BaOSZn(11-20) surface (P3m1), 4.0 Å thin film by hybrid DFT (HSE06) => calculated minimum direct energy gap 3.636 eV
As2BaMg2(100) surface (I4/mmm), 8.6 Å thin film by TASK => calculated minimum direct energy gap 1.830 eV
GeMgN2(001) surface (P21/c), 8.3 Å thin film by hybrid DFT (HSE06) => calculated minimum direct energy gap 2.245 eV [measured: GeMgN2 (Pna21): band gap 4.28 eV (film, optical transmittance)]
Hf3PtS8 (P2/m), 2D sheet, 1 ML by rVV10 => calculated minimum direct energy gap 1.365 eV
Li2MgO4Ti(100) surface (I-4m2), 4.0 Å thin film by HSEsol => calculated minimum direct energy gap 5.453 eV
AgF2Na (R-3m) by DFT (PBEsol) => calculated minimum direct energy gap 3.128 eV
CuRbTe3(001) surface (C2/c), 3.8 Å thin film by hybrid DFT (HSE06) => calculated minimum direct energy gap 1.642 eV
BaCaCdSb2 (Cmc21), (100) surface, 9.4 Å film by hybrid DFT (HSE06) => calculated minimum direct energy gap 1.222 eV
AgLaSe3Sr(010) surface (P21/m), 8.5 Å thin film by HISS+SOC => calculated minimum direct energy gap 2.811 eV
BiBr6CsSr(11-20) surface (P312), 15.3 Å thin film by HISS => calculated minimum direct energy gap 4.229 eV
L-FMg2N(110) surface, 4.4 Å thin film by hybrid DFT (HSE06) => calculated minimum direct energy gap 1.093 eV
Al3O6Y, (100)-oriented slab, ~10 Å thick, indexed on the ordered crystal's axes, outermost Al replaced by Lu by HISS => calculated minimum direct energy gap 1.938 eV
RbGeF2Cl (P21/m), (010) surface, 18.0 Å film by SG4 => calculated minimum direct energy gap 3.596 eV
F6Li2Te (P-31m) by HSEsol => calculated minimum direct energy gap 5.515 eV, hole eff. mass (directional harmonic avg.) 1.337 mₑ
O4SrTe (P2/c) by HISS+SOC => calculated minimum direct energy gap 4.865 eV, hole eff. mass (directional harmonic avg.) 2.463 mₑ
Mg2SSe2Zn(100) surface (Cmc21), 18.5 Å thin film by hybrid DFT (HSE06) => calculated minimum direct energy gap 3.580 eV